First-principles data

compound; symmetry; system; theory; remark; result; expt.
rhombohedral Ga2Al2NP3; R3m; neutral P antisite on the N site (PN), 32-atom cell; HSE06 hybrid DFT; -; "calculated widest gap near the Fermi level 0.449 eV; calculated gap between filled and empty levels 0.449 eV"; -
PbSnSSe; R-3m; Al substituting for Sn, 1 in 8; HSE06 hybrid DFT; -; "calculated widest gap near the Fermi level 0.417 eV; calculated gap between filled and empty levels 0.000 eV"; -
chalcopyrite silver gallium sulfide; -; Ta on the Ga site (TaGa), 1 in 10; HISS; -; "calculated widest gap near the Fermi level 2.188 eV; calculated gap between filled and empty levels 0.727 eV"; undoped AgGaS2 (chalcopyrite, I-42d): band gap 2.55 eV
2H-tin disulfide; P-3m1; vanadium on the Sn site, 1 in 9; r2SCAN+D3(BJ); doubtful; calculated widest gap near the Fermi level 0.443 eV; undoped SnS2 (berndtite, P-3m1): band gap 2.1 eV
tetragonal lithium peroxide; P4_2/mnm; -; PBEsol0; -; "calculated widest gap near the Fermi level 6.072 eV; calculated gap between filled and empty levels 6.072 eV"; LiO (P63/mmc): optical gap 3.0 eV (powder, 295 K, UV/Vis diffuse reflectance)
rhombohedral calcium hexafluorotitanate; R-3; -; DFT-LDA; -; "calculated widest gap near the Fermi level 4.686 eV; calculated gap between filled and empty levels 4.686 eV"; -
cubic lanthanum stannate; Fd-3m; Ge on the O site (GeO) (next to 2 Sn), 1 in 28; DFT-LDA; -; "calculated widest gap near the Fermi level 1.269 eV; calculated gap between filled and empty levels 0.596 eV"; undoped La2Sn2O7 (cubic, Fd-3m): optical gap 3.93 eV (hydrothermal powder, 13 nm crystallites, from absorption edge, UV-vis diffuse reflectance)
tetragonal ordered InP0.5As0.25Sb0.25; I-42m; S on the As site (SAs), 1 in 4; HSE06 hybrid DFT; -; "calculated widest gap near the Fermi level 0.498 eV; calculated gap between filled and empty levels 0.000 eV"; -
rhombohedral scandium(III) sulfide; R-3; -; HSE06 hybrid DFT; -; "calculated widest gap near the Fermi level 2.462 eV; calculated gap between filled and empty levels 2.462 eV"; Sc2S3 (Fddd): band gap 2.8 eV
tetragonal KAgC2; P4/mmm; neutral Ag antisite on the K site (AgK), 32-atom cell; DD-r2SCANH; -; "calculated widest gap near the Fermi level 3.845 eV; calculated gap between filled and empty levels 3.845 eV"; -
monoclinic Cs2ZnPo2; C2/c; Al on the Zn site (AlZn), 1 in 6; DFT (PBEsol); doubtful: the moment doesn't fit the electron count, so bands are partly filled on this k-mesh; "calculated widest gap near the Fermi level 1.298 eV; calculated gap between filled and empty levels 0.000 eV"; -
monoclinic ordered Mg0.25Cd0.5Zn0.25O; P2/m; neutral Cd antisite on the Mg site (CdMg), 32-atom cell; HSE06 hybrid DFT; -; "calculated widest gap near the Fermi level 1.847 eV; calculated gap between filled and empty levels 1.847 eV"; -